{"compound": "MgMn4Ta4Nb4O24", "space_group": "P1", "method": "DFT-HSE06", "largest atom-resolved magnetic moment [Bohr magnetons]": 4.24, "saturation magnetisation μ_0M_s [T]": 0.00, "ferromagnetic stabilization energy relative to the lowest competing magnetic order [meV per magnetic atom]": -4}
{"compound": "Ca4Ni13", "space_group": "R-3m", "method": "DFT-r2SCAN", "remark": "the magnetic order is undecided", "largest atom-resolved magnetic moment [Bohr magnetons]": 0.58, "saturation magnetisation μ_0M_s [T]": 0.00, "magnitude of the spin polarisation of the Fermi-level density of states [%]": 0.00, "ferromagnetic stabilization energy relative to the lowest competing magnetic order [meV per magnetic atom]": -1}
{"compound": "Co4Mn9O26", "space_group": "No. 158", "method": "r2SCAN+U+rVV10", "largest atom-resolved magnetic moment [Bohr magnetons]": 2.68, "saturation magnetisation μ_0M_s [T]": 0.81, "ferromagnetic stabilization energy relative to the lowest competing magnetic order [meV per magnetic atom]": -1}
{"compound": "EuLaNi4", "space_group": "No. 216", "method": "DFT-r2SCAN", "remark": "the magnetic order is undecided", "largest atom-resolved magnetic moment [Bohr magnetons]": 6.72, "saturation magnetisation μ_0M_s [T]": 0.00, "magnitude of the spin polarisation of the Fermi-level density of states [%]": 0.00, "ferromagnetic stabilization energy relative to the lowest competing magnetic order [meV per magnetic atom]": -1}
{"compound": "Ag11Mo(PO4)4", "space_group": "I-4", "method": "DFT-r2SCAN", "remark": "the magnetic order is undecided", "largest atom-resolved magnetic moment [Bohr magnetons]": 2.12, "saturation magnetisation μ_0M_s [T]": 0.10, "magnitude of the spin polarisation of the Fermi-level density of states [%]": 1, "ferromagnetic stabilization energy relative to the lowest competing magnetic order [meV per magnetic atom]": -10}
{"compound": "CrCuO4", "space_group": "No. 14", "method": "r2SCAN+rVV10", "remark": "the magnetic order is undecided", "largest atom-resolved magnetic moment [Bohr magnetons]": 0.69, "saturation magnetisation μ_0M_s [T]": 0.16, "ferromagnetic stabilization energy relative to the lowest competing magnetic order [meV per magnetic atom]": 1}
{"compound": "NiPt2V", "space_group": "No. 139", "method": "DFT-r2SCAN", "largest atom-resolved magnetic moment [Bohr magnetons]": 1.04, "saturation magnetisation μ_0M_s [T]": 0.00, "magnitude of the spin polarisation of the Fermi-level density of states [%]": 0.00, "ferromagnetic stabilization energy relative to the lowest competing magnetic order [meV per magnetic atom]": -23}
{"compound": "Al2CoMn", "space_group": "No. 139", "method": "DFT-r2SCAN", "remark": "the magnetic order is undecided", "largest atom-resolved magnetic moment [Bohr magnetons]": 3.12, "saturation magnetisation μ_0M_s [T]": 0.00, "magnitude of the spin polarisation of the Fermi-level density of states [%]": 0.00, "ferromagnetic stabilization energy relative to the lowest competing magnetic order [meV per magnetic atom]": -46}
{"compound": "LiNb6O12", "space_group": "P-1", "method": "DFT-r2SCAN", "remark": "the magnetic order is undecided", "largest atom-resolved magnetic moment [Bohr magnetons]": 0.09, "saturation magnetisation μ_0M_s [T]": 0.01, "magnitude of the spin polarisation of the Fermi-level density of states [%]": 8, "ferromagnetic stabilization energy relative to the lowest competing magnetic order [meV per magnetic atom]": 2}
{"compound": "CuGeO3", "space_group": "No. 12", "method": "r2SCAN+U+rVV10", "largest atom-resolved magnetic moment [Bohr magnetons]": 0.74, "saturation magnetisation μ_0M_s [T]": 0.00, "ferromagnetic stabilization energy relative to the lowest competing magnetic order [meV per magnetic atom]": -13}
{"compound": "VPt3", "space_group": "P63/mmc", "method": "DFT-r2SCAN", "largest atom-resolved magnetic moment [Bohr magnetons]": 1.34, "saturation magnetisation μ_0M_s [T]": 0.00, "magnitude of the spin polarisation of the Fermi-level density of states [%]": 0.00, "ferromagnetic stabilization energy relative to the lowest competing magnetic order [meV per magnetic atom]": -8, "experiment": "VPt3 (Cu3Au type, Pm-3m): saturation moment per atom = 0.0253 μB (atomically ordered); VPt3 (phase not stated): ordered moment = 1 μB (for V, 1.7 K, atomically ordered)"}
{"compound": "PtMo15O47", "space_group": "P1", "method": "DFT-r2SCAN", "largest atom-resolved magnetic moment [Bohr magnetons]": 0.74, "saturation magnetisation μ_0M_s [T]": 0.00, "ferromagnetic stabilization energy relative to the lowest competing magnetic order [meV per magnetic atom]": -3}
{"compound": "GdLaLi2Nb20O32", "space_group": "No. 1", "method": "DFT-r2SCAN", "remark": "the magnetic order is undecided", "largest atom-resolved magnetic moment [Bohr magnetons]": 6.83, "saturation magnetisation μ_0M_s [T]": 0.11, "ferromagnetic stabilization energy relative to the lowest competing magnetic order [meV per magnetic atom]": 0.0}
{"compound": "BaMgSb", "space_group": "No. 129", "method": "DFT-r2SCAN", "largest atom-resolved magnetic moment [Bohr magnetons]": 0.27, "saturation magnetisation μ_0M_s [T]": 0.11, "magnitude of the spin polarisation of the Fermi-level density of states [%]": 67}
{"compound": "Mo2Nb3OsTe8", "space_group": "No. 1", "method": "r2SCAN+rVV10", "largest atom-resolved magnetic moment [Bohr magnetons]": 0.23, "saturation magnetisation μ_0M_s [T]": 0.00, "magnitude of the spin polarisation of the Fermi-level density of states [%]": 0.00, "ferromagnetic stabilization energy relative to the lowest competing magnetic order [meV per magnetic atom]": -8}
{"compound": "HgMnRh2", "space_group": "No. 11", "method": "DFT-r2SCAN", "largest atom-resolved magnetic moment [Bohr magnetons]": 3.64, "saturation magnetisation μ_0M_s [T]": 0.00, "magnitude of the spin polarisation of the Fermi-level density of states [%]": 0.00}
{"compound": "O12Pt2Ru3Zn", "space_group": "No. 35", "method": "DFT-r2SCAN", "remark": "the magnetic order is undecided", "largest atom-resolved magnetic moment [Bohr magnetons]": 1.04, "saturation magnetisation μ_0M_s [T]": 0.12, "magnitude of the spin polarisation of the Fermi-level density of states [%]": 8}
{"compound": "Gd2O3", "space_group": "No. 61", "method": "DFT-HSE06", "largest atom-resolved magnetic moment [Bohr magnetons]": 6.86, "saturation magnetisation μ_0M_s [T]": 0.00, "ferromagnetic stabilization energy relative to the lowest competing magnetic order [meV per magnetic atom]": -2}
{"compound": "CeNbRu2", "space_group": "P4/mmm", "method": "DFT-r2SCAN", "largest atom-resolved magnetic moment [Bohr magnetons]": 0.46, "saturation magnetisation μ_0M_s [T]": 0.10, "magnitude of the spin polarisation of the Fermi-level density of states [%]": 19, "ferromagnetic stabilization energy relative to the lowest competing magnetic order [meV per magnetic atom]": 7}
{"compound": "CuHf3V8O24", "space_group": "P-1", "method": "DFT-HSE06", "largest atom-resolved magnetic moment [Bohr magnetons]": 0.74, "saturation magnetisation μ_0M_s [T]": 0.07, "ferromagnetic stabilization energy relative to the lowest competing magnetic order [meV per magnetic atom]": -13}
{"compound": "MnO6V2", "space_group": "No. 15", "method": "r2SCAN+U", "largest atom-resolved magnetic moment [Bohr magnetons]": 4.11, "saturation magnetisation μ_0M_s [T]": 0.46, "ferromagnetic stabilization energy relative to the lowest competing magnetic order [meV per magnetic atom]": 3}
{"compound": "Cu16Gd7HfO32", "space_group": "No. 1", "method": "r2SCAN+U", "remark": "the magnetic order is undecided", "largest atom-resolved magnetic moment [Bohr magnetons]": 6.90, "saturation magnetisation μ_0M_s [T]": 1.10, "ferromagnetic stabilization energy relative to the lowest competing magnetic order [meV per magnetic atom]": 0.0}
{"compound": "Co7Ge4Ti4", "space_group": "No. 227", "method": "DFT-r2SCAN", "largest atom-resolved magnetic moment [Bohr magnetons]": 1.13, "saturation magnetisation μ_0M_s [T]": 0.31, "magnitude of the spin polarisation of the Fermi-level density of states [%]": 100, "ferromagnetic stabilization energy relative to the lowest competing magnetic order [meV per magnetic atom]": -4}
{"compound": "FeNaPt2", "space_group": "No. 62", "method": "DFT-r2SCAN", "largest atom-resolved magnetic moment [Bohr magnetons]": 3.33, "saturation magnetisation μ_0M_s [T]": 0.00, "magnitude of the spin polarisation of the Fermi-level density of states [%]": 0.00, "ferromagnetic stabilization energy relative to the lowest competing magnetic order [meV per magnetic atom]": -44}
{"compound": "La2CuNiO6", "space_group": "C2/m", "method": "DFT-r2SCAN", "largest atom-resolved magnetic moment [Bohr magnetons]": 0.71, "saturation magnetisation μ_0M_s [T]": 0.10, "magnitude of the spin polarisation of the Fermi-level density of states [%]": 100, "ferromagnetic stabilization energy relative to the lowest competing magnetic order [meV per magnetic atom]": -113}
{"compound": "ScHfFe4", "space_group": "P63mc", "method": "DFT-r2SCAN", "largest atom-resolved magnetic moment [Bohr magnetons]": 2.54, "saturation magnetisation μ_0M_s [T]": 0.95, "magnitude of the spin polarisation of the Fermi-level density of states [%]": 28, "ferromagnetic stabilization energy relative to the lowest competing magnetic order [meV per magnetic atom]": 142}
{"compound": "Ir4Ni3Zn", "space_group": "No. 187", "method": "DFT-r2SCAN", "largest atom-resolved magnetic moment [Bohr magnetons]": 0.93, "saturation magnetisation μ_0M_s [T]": 0.51, "magnitude of the spin polarisation of the Fermi-level density of states [%]": 51, "ferromagnetic stabilization energy relative to the lowest competing magnetic order [meV per magnetic atom]": 24}
{"compound": "O7P2W", "space_group": "No. 122", "method": "DFT-r2SCAN", "largest atom-resolved magnetic moment [Bohr magnetons]": 0.90, "saturation magnetisation μ_0M_s [T]": 0.00, "magnitude of the spin polarisation of the Fermi-level density of states [%]": 0.00, "ferromagnetic stabilization energy relative to the lowest competing magnetic order [meV per magnetic atom]": -6}
{"compound": "CaFeGe2O6", "space_group": "C2/c", "method": "r2SCAN+U", "largest atom-resolved magnetic moment [Bohr magnetons]": 3.48, "saturation magnetisation μ_0M_s [T]": 0.00, "ferromagnetic stabilization energy relative to the lowest competing magnetic order [meV per magnetic atom]": -3, "experiment": "ordered moment = 4.4 μB (for Fe, 4 K, neutron powder diffraction)"}
{"compound": "CuO6Ru2", "space_group": "No. 150", "method": "DFT-r2SCAN", "remark": "the magnetic order is undecided", "largest atom-resolved magnetic moment [Bohr magnetons]": 0.98, "saturation magnetisation μ_0M_s [T]": 0.14, "magnitude of the spin polarisation of the Fermi-level density of states [%]": 48}
{"compound": "AuBa3F48P8", "space_group": "No. 42", "method": "DFT-r2SCAN", "remark": "the magnetic order is undecided", "largest atom-resolved magnetic moment [Bohr magnetons]": 0.61, "saturation magnetisation μ_0M_s [T]": 0.01, "ferromagnetic stabilization energy relative to the lowest competing magnetic order [meV per magnetic atom]": 0.0}
{"compound": "BaIrSi", "space_group": "No. 129", "method": "DFT-r2SCAN", "remark": "the magnetic order is undecided", "largest atom-resolved magnetic moment [Bohr magnetons]": 0.05, "saturation magnetisation μ_0M_s [T]": 0.05, "magnitude of the spin polarisation of the Fermi-level density of states [%]": 51}